Calculated properties

[rSCAN] K3BSb2 in C2/c, lattice fixed to that of K3BAs2: effective mass of electrons = 0.89 m₀
[PET-OMAD-S (machine-learned potential)] SnYGe in P63/mmc: volume per atom = 24 Å3/atom
[PBEsol] B4P3As in Amm2: VRH shear modulus G = 152.9 GPa, polycrystalline Young's modulus (Hill) = 348.9 GPa, VRH Poisson's ratio = 0.141, theoretical Vickers hardness (Hv, empirical model) = 23.09 GPa, aggregate compressional wave velocity VP = 10.03 km s⁻¹
[r²SCAN] TiTe in I41md: volume per atom = 21 Å3/atom; vs experimental value: TiTe (P63/mmc): volume 20.34 Å³/atom (diffraction)
[r²SCAN] Cu2Rh5 in Immm, lattice fixed to that of Co5Cu2: density of states within about 0.2 eV of the Fermi energy = 0.939 states/eV per atom
[r²SCAN] ZnNi2Mn in R-3m, lattice fixed to that of MnIr2Zn: magnetic moment per atom = 0.0 μB per atom
[PBEsol] ordered Sr0.5Ca0.5Te2 in P4/nbm (remark: doubtful: two programs disagree under PBEsol): k at 589 nm = 1.315
[r²SCAN] AcLi2NaP2 in P-3m1, -0.8% uniaxial deformation along [0001]: median of the optical transition energies = 4.377 eV